When a neutral H interstitial in Ag5Pb2O6 [P-31m] (26-atom cell, from the pure elements) is calculated with PET-OMat-S (machine-learned potential), the formation energy is -0.4 eV.

When undoped MgO (Fm-3m) is measured, the band gap is 7.77 eV (reflectance). We ran PBE0@PBE on a Zn(Mg) center in rock-salt MgO (1 in 16) and found that its calculated widest gap near the Fermi level is 6.987 eV and its calculated gap between filled and empty levels is 6.987 eV.

When ordered In0.25Ga0.5Al0.25Sb0.75As0.25 [Cm] is calculated with r2SCAN, the formation energy is -0.3 eV/atom.

We ran PBE on a (010) film of TiSi2 (about 8 Å thick, with Al for the outermost Si) and found that its density of states within about 0.2 eV of the Fermi level is 0.684 states/eV per atom.

When a neutral Va(Nb) center in C1 N1 Nb1 V1 [P3m1] (under -1.5% of biaxial strain in the (0001) plane, 36-atom cell, from the pure elements) is calculated with WC (remark: doubtful: it includes the strain energy of another functional's geometry), the formation energy is 3.2 eV.

When Mo1 Si6 W2(001) surface [Fmmm] (13.6 Å film) is calculated with PBEsol, the surface energy is 2.6 J/m2.

When a 2D sheet of Nb1 S3 Se4 Te1 W3 is calculated with PBEsol (remark: doubtful), the work function is 5.6 eV.

We ran r2SCAN+SOC on a Nb(Zr) center in ordered Hf0.75Zr0.25 [Pmm2] (25% Nb) and found that its density of states within about 0.4 eV of the Fermi level is 0.909 states/eV per atom.